Simulation summary

We ran HSE06@PBE on ordered GaP$_{0.75}$As$_{0.25}$ [Pm] and found that its computed direct gap E$_g$,dir is 1.914 eV.
When InS (indium(II) sulfide) [P$\bar{6}$m2] is calculated with LDA (VWN), the computed direct gap E$_g$,dir is 0.483 eV. When InS (Pnnm) is measured, the smallest direct gap is 2.45 eV (single crystal, 290 K, electroreflectance).
When Pb$_2$ZrBa$_3$O$_9$ [P4/mmm] is calculated with MACE-MPA-0 (machine-learned potential) (remark: without LO-TO splitting), the top zone-centre optical mode is 638 1/cm.
When LiAuBrI [P3m1] is calculated with DFT (LDA), the electron effective mass is 0.16 m₀.
We ran DFT-PBEsol on SiO$_2$ (silicon(IV) oxide) [Pna2$_1$] (under uniaxial strain of +2.4% in the [010] direction) and found that its strain energy is 0.804 meV per atom and its σ$_{uniaxial}$ (tensile > 0) is 1.070 GPa.
When Ga$_7$P$_4$Sb$_3$ [Cm] is calculated with PET-MAD-S 1.6 (machine-learned potential), the minimum optical phonon frequency ω$_{min}$ at the Γ point (imaginary modes negative) is 55.94 1/cm.
When AsCl2KSr2 [P-6m2, no. 187] is calculated with revPBE, the average volume per atom is 34.2 A^3/atom.
When ordered AgTa$_{0.5}$Nb$_{0.5}$O$_3$ [R3] (+2% equibiaxial strain in (0001), other strain components zero) is calculated with rev-vdW-DF2, the strain energy is 10.14 meV per atom and the ⟨σ$_∥$⟩ (tension positive) is 6.240 GPa.
We ran GFN1-xTB (tight binding) on NbMoS2Se2 [P-6m2] (+3% biaxial strain in the (0001) plane) (remark: doubtful: it relaxed to a cell whose proportions differ from the given one's by over 8%) and found that its electronic density of states near the Fermi level (within about 0.2 eV) is 0.871 states/eV per atom, its strain energy is 14.71 meV per atom and its ⟨σ$_∥$⟩ (tension positive) is 4.136 GPa.
When Cd2SSe [R3m] is calculated with PBE+D3, the K$_0$ is 57 GPa.
When MoBaS$_4$ [I4$_1$/a] (under uniaxial strain of -3% in the [001] direction) is calculated with PET-MAD-S 1.6+D3(BJ) (machine-learned potential), the strain energy is 2.690 meV per atom and the σ$_{uniaxial}$ (tensile > 0) is -1.029 GPa.
We ran DFT-PBE on SnTiSr$_2$O$_6$ [I4/m] (lattice parameters set to Sr$_2$ZrSnO$_6$ values) and found that its electron effective mass is 0.50 m₀.